DFT results

Calculations on the Zr_{Ti}× defect (site 1 of 2) in Ti₄Zr₂C₅ (R-3m, no. 166) (supercell of 33 atoms) with DFT (PBEsol) yield a N(E) within ~0.4 eV of EF of 0.459 states/eV per atom.

Calculations on Ca₃Ni₄In₄ (I-43m, no. 217) with DFT (PBEsol) yield a VRH Poisson's ratio of 0.344, a longitudinal acoustic velocity (polycrystalline average) of 4.303 km/s, a S-wave velocity of the polycrystalline material of 2.098 km/s and a Debye characteristic temperature from elastic data of 255.7 K.

Calculations on the Baᵢ× defect in Ba₂AuP (R-3m, no. 166) (relative to the pure elements, supercell of 28 atoms) with r2SCAN+D3(BJ)-ATM (remark: doubtful) yield a formation energy E_f of 0.9 eV.

Calculations on Ag₂Al₂SO₃ (C2, no. 5) with r2SCAN meta-GGA yield an electron effective mass of 0.30 m_e.

Calculations on the (110) surface of La2InGa (Fm-3m) (13.5 Å film) with HSE06 hybrid DFT yield a N(E) within ~0.2 eV of EF of 0.494 states/eV per atom.

Calculations on V₆RhGa (Pm-3, no. 200) with r2SCAN meta-GGA yield a lattice parameter a of 4.746 Å.

With r2SCAN meta-GGA, we obtain for MgWPd₆ (P4/mmm, no. 123) a lattice parameter a of 3.907 Å and a c-axis lattice parameter of 7.856 Å.

With r2SCAN meta-GGA, we obtain for the Mo_{Sr} defect (12-fold site) in n = 2 Ruddlesden–Popper Sr₃Ti₂O₇ (dopant: Mo, 8.33%) a calculated largest energy gap near the Fermi level of 2.022 eV and a calculated gap between the highest occupied and lowest unoccupied levels of 0.184 eV. Experimentally, undoped Sr3Ti2O7 (I4/mmm) has a band gap of 3.14 eV (powder, UV-visible diffuse reflectance).